Computed values

formula & space group & case & method & remark & result & measured \\
\hline
CoAg$_4$Al$_3$ & #160 & ↑↓↑↓ spin stacking of (0001) planes & N12 & doubtful: it includes the strain energy of another functional's geometry & energy relative to the ferromagnetic start 11.54 meV per Co atom & - \\
MgCd$_3$Zn$_2$S$_6$ & #156 & under biaxial strain of -3% in the (11$\bar{2}$0) plane & GGA-PBEsol & - & mean electron effective mass 0.17 m_e & - \\
Sc$_2$Pd$_6$B & #225 & - & PET-MAD-S 1.6 (machine-learned potential) & - & formation energy -0.8 eV/atom & - \\
C$_{18}$H$_4$Br$_4$N$_4$S$_4$ & #2 & - & rVV10 & - & lowest optical phonon at the zone centre (negative if imaginary) 35.99 cm⁻¹ & - \\
Fe$_5$PtPdNi$_3$ & #38 & - & r2SCAN meta-GGA & - & volume 12 Å³/atom & - \\
Cd3SbBr3 & Pm-3m & - & HSE06 hybrid DFT & - & density of states within about 0.2 eV of the Fermi level 0.080 states/eV per atom & - \\
ZnIrF$_6$ & #148 & - & GGA-PBEsol & - & lowest optical phonon at the zone centre (negative if imaginary) 124.9 cm⁻¹ & - \\
RuNiCoGa & #216 & - & DFT-LDA & - & formation energy 0.0 eV/atom & - \\
Al$_2$Ti$_2$O$_7$ & #15 & at a pressure of 12 GPa & TM & - & mean electron effective mass 1.84 m_e & - \\
C$_2$N$_4$O$_4$Te$_3$ & #15 & [100] axis strained by +3%, remaining dimensions unchanged & rVV10 & doubtful: the cell isn't fully relaxed & energy relative to the unstrained cell 1.795 meV/atom; uniaxial stress, positive in tension 1.089 GPa & - \\
CdMn2SSe2 & Imm2 & - & r2SCAN meta-GGA & not the ground state & hole mass (harmonic mean over directions) 0.304 m_e; largest spin moment on one atom 4.448 μB & - \\
Al$_4$Fe$_2$IrRh & #123 & - & PET-OMat-S (machine-learned potential) & - & lowest optical phonon at the zone centre (negative if imaginary) 117.1 cm⁻¹ & - \\
NbCo$_3$NiAg & #160 & - & GGA-PBEsol & - & lattice constant a 4.672 Å; lattice constant c 11.63 Å; density 9.885 g/cm³; mean distance to the nearest neighbour 2.473 Å & - \\
C$_6$H$_6$ & #61 & under biaxial strain of +2.25% in the (010) plane & r2SCAN+D3(BJ) & - & hole mass (harmonic mean over directions) 2.354 m_e; energy relative to the unstrained cell 0.358 meV/atom; mean in-plane stress, positive in tension 0.174 GPa & - \\
MgSe$_2$ & #58 & - & GGA-PBEsol & - & bulk modulus 53 GPa & - \\
C$_{10}$H$_8$N$_2$S & #2 & at a pressure of 3 GPa & rVV10 & doubtful: two programs disagree under rVV10 & hole mass (harmonic mean over directions) 2.725 m_e & - \\
GeHfO$_3$ & #160 & - & HSE06 hybrid DFT & - & calculated smallest direct gap 4.798 eV; shear modulus (Hill average) 52.46 GPa; Young's modulus (Hill average) 139.2 GPa; elastic constant C11 265.9 GPa; elastic constant C12 144.8 GPa; elastic constant C13 86.21 GPa & - \\
Li$_2$Si$_3$O$_7$ & #57 & -1.6% [100] uniaxial strain & r2SCAN+rVV10 & - & volume 12 Å³/atom & unstrained Li2Si3O7 (Pbcm): volume 11.95 Å³/atom (298 K, diffraction) \\
MgB$_4$ & #62 & under biaxial strain of +3.6% in the (001) plane & MS-PBEl & doubtful: the gap is so narrow that the bands may be inverted & mean electron effective mass 0.45 m_e & - \\
CaAuBi & #194 & - & GGA-PBEsol & - & formation energy -0.6 eV/atom & - \\
Nb$_2$Se$_3$ & #11 & under biaxial strain of +2.4% in the (100) plane & optB88-vdW & - & density of states within about 0.2 eV of the Fermi level 0.538 states/eV per atom & - \\
Ba$_2$VO$_3$ & #12 & - & GGA-PBEsol & - & volume 16 Å³/atom & - \\
Ga$_2$F$_3$ & #12 & - & DFT-LDA & - & calculated smallest direct gap 2.787 eV & - \\
Sr2ZrHfO6 & P21/c & - & GGA-PBEsol & doubtful & hole mass (harmonic mean over directions) 3.448 m_e & - \\